Simulation summary

NbAs2 [C2/m] (-1.5% biaxial strain in the (100) plane) was studied in hybrid DFT (HSE06), where its calculated energy band gap equals 0.00 eV. Experiment gives unstrained NbAs2 (C2/m) a band gap of 0 eV (a metal, no gap).
GaAg₂BS₄ [I4̄] was studied in optB88-vdW, where its calculated energy band gap equals 1.58 eV.
Within r2SCAN+D3(BJ)-ATM, Nb₂Se [P4/nmm] is found to have a calculated energy band gap of 0.00 eV.
Within DFT (PBEsol), Ni₂Nb [Cmcm] (remark: without LO-TO splitting) is found to have an ω_max(Γ) of 246 cm⁻¹.
LiYCl4 [C2/m] (+1% uniaxial strain along [010]) was studied in r2SCAN+D3(BJ) (remark: without LO-TO splitting), where its ω_max(Γ) equals 310 cm⁻¹.
Within TPSS, rhombohedral GeTe (at p = 1.5 GPa) is found to have an atomic volume of 25.7 Å³/atom. In experiments on GeTe (Fm-3m) at ambient pressure, the volume is 26.81 Å³/atom (diffraction).
HgMgC4N4S4 [I-4] was studied in DFT (PBEsol), where its electron effective mass equals 2.05 mₑ.
Within HSEsol, LiScPtSn [F-43m] (+3% biaxial strain in the (001) plane) is found to have a calculated minimum direct band gap of 1.578 eV.
Within hybrid DFT (HSE06), Al₂InPAs₂ [Immm] is found to have a minimum optical phonon frequency ω_min at the Γ point (imaginary modes negative) of 83.87 cm⁻¹.
Pb₃Sn₂Si₃ [Cmm2] was studied in PET-MAD-S 1.6 (machine-learned potential), where its heat of formation equals 0.29 eV per atom.
MnFe2Al3 [P4/mmm] was studied in WC (remark: doubtful: it includes the strain energy of another functional's geometry), where its heat of formation equals -0.28 eV per atom.
Within PET-OMAD-S (machine-learned potential), Ru₂Nb₅Ta [I4/mmm] is found to have an atomic volume of 16.5 Å³/atom.